Task: estimate the r²SCAN+D3(BJ) result for TaMo4Se10 (P1).
Answer: V/N 20.6 Å³/atom

Q: What does SevenNet-l3i5 (machine-learned potential) give for SnAlF5 (Immm, #71)?
A: The V/N is 15.3 Å³/atom.

Q: What does GGA-PBEsol give for Sn5GeN8 (R-3m)?
A: The V/N is 12.6 Å³/atom.

Q: What does GGA-PBEsol give for Ta3W2Ru3 (Imm2, #44)?
A: The V/N is 15.6 Å³/atom.

Task: estimate the GGA-PBEsol result for Ti4FeNi3 (P4/mmm, #123).
Answer: V/N 12.9 Å³/atom

Task: estimate the r²SCAN result for BaYSb (I4/mmm, #139).
Answer: V/N 36.4 Å³/atom

Task: estimate the MACE-MPA-0 (machine-learned potential) result for ZrIrGa5 (P4/mmm, #123) (+2% (001) biaxial strain).
Answer: V/N 17.7 Å³/atom

Task: estimate the DFT-LDA result for Pd2AgSb (P4/mmm, #123).
Answer: V/N 16.5 Å³/atom

Q: What does PET-OMAD-S (machine-learned potential) give for Sr2Cu2GaGe3 (Amm2, #38)?
A: The V/N is 20.2 Å³/atom.

Measurements on Fe (Fm-3m) find a volume of 11.58 Å³/atom (diffraction).
Task: estimate the MACE-MPA-0 (machine-learned potential) result for Fe (Fm-3m).
Answer: V/N 10.3 Å³/atom

Q: What does r²SCAN+rVV10 give for TiCo6Pt5 (Cmmm) (remark: doubtful)?
A: The V/N is 13.2 Å³/atom.

In the lab, YB12 (Fm-3m) shows a volume of 8.11 Å³/atom (diffraction).
Q: What does PET-MAD-S 1.6 (machine-learned potential) give for YB12 (Fm-3m)?
A: The V/N is 8.0 Å³/atom.